We ran r2SCAN meta-GGA on AlBP2 (P-6m2) (remark: doubtful: it includes the strain energy of another functional's geometry) and found that its formation energy is 0.37 eV per atom.

We ran DFT (PBEsol) on ScYN2 (P3m1) and found that its formation energy is -1.79 eV per atom.

When rutile WO2 is calculated with r2SCAN meta-GGA, the formation energy is -2.02 eV per atom. When WO2 (P21/c) is measured, the formation enthalpy is -589.9 kJ/mol.

We ran DFT (PBEsol) on WPdGe (P-62m) (remark: doubtful: it includes the strain energy of another functional's geometry) and found that its formation energy is 0.14 eV per atom.

When ZrMn2Fe4Al6 (Immm) is calculated with DFT (PBE), the formation energy is -0.36 eV per atom.

When TiNiGePb (Pmn21) is calculated with MS2 (remark: doubtful: it includes the strain energy of another functional's geometry), the formation energy is -0.24 eV per atom.

We ran DFT (PBEsol) on GaAl11 (Amm2) and found that its formation energy is 0.01 eV per atom.

When Fe2PtPd (Pmm2) is calculated with DFT (PBE) (remark: doubtful: it includes the strain energy of another functional's geometry), the formation energy is -0.11 eV per atom.

When Hf3P4 (I-43d) is calculated with PET-OMat-S (machine-learned potential), the formation energy is -1.00 eV per atom.

We ran r2SCAN meta-GGA on Na6ZnS4 (P63mc) and found that its formation energy is -1.26 eV per atom.

When Ga2AlP2Sb (P3m1) is calculated with DFT (PBEsol), the formation energy is -0.29 eV per atom.

When YSn2Pb (P4/mmm) is calculated with PET-OMat-S (machine-learned potential), the formation energy is -0.39 eV per atom.